- B2 TiRu: SCAN formation energy -0.94 eV/atom [experiment: formation enthalpy -154 kJ/mol (calorimetry)]
- Pb2SnTiO6 [P4mm]: SevenNet-l3i5 (machine-learned potential) formation energy -1.85 eV/atom
- cubic SnK$_2$Cl$_6$ [Fm-3m]: SCAN (remark: doubtful: it includes the strain energy of another functional's geometry) formation energy -1.69 eV/atom [experiment: formation enthalpy -1477 kJ/mol (298 K)]
- GeSiC2 [Amm2]: rev-vdW-DF2 formation energy 0.55 eV/atom
- tetragonal Ni$_2$Mn$_2$Nb$_9$Ge [I4/mcm]: PBE formation energy -0.15 eV/atom
- HgCdSSe [Pmm2]: PBE formation energy -0.39 eV/atom
- GaInAlN3 [P4mm]: rev-vdW-DF2 (remark: doubtful: it includes the strain energy of another functional's geometry) formation energy -0.33 eV/atom
- tetragonal VTaO$_5$ [I4mm]: r2SCAN formation energy -2.60 eV/atom
- Hf3W5N8 [Pmm2]: WC (remark: doubtful: it includes the strain energy of another functional's geometry) formation energy -1.08 eV/atom
- In4P2BiSb [Cm]: PET-MAD-S 1.6 (machine-learned potential) formation energy -0.19 eV/atom
- trigonal ReW$_3$SSe$_7$ [P3m1]: LDA (remark: doubtful: it includes the strain energy of another functional's geometry) formation energy -0.49 eV/atom
- trigonal VMoS$_2$Se$_2$ [P3m1]: LDA (remark: doubtful: it includes the strain energy of another functional's geometry) formation energy -0.90 eV/atom
- LaLuAl2O6 [R32]: MACE-MPA-0+D3(BJ) (machine-learned potential) formation energy -3.56 eV/atom
- cubic HgLiP [F-43m]: PBE+D3(BJ) formation energy -0.33 eV/atom
- tetragonal CuGeO$_2$ [P4/nmm]: MACE-MPA-0 (machine-learned potential) (remark: doubtful: it includes the strain energy of another functional's geometry) formation energy -0.87 eV/atom
- trigonal ZnHgCdTe$_3$ [P3m1]: PBE formation energy -0.33 eV/atom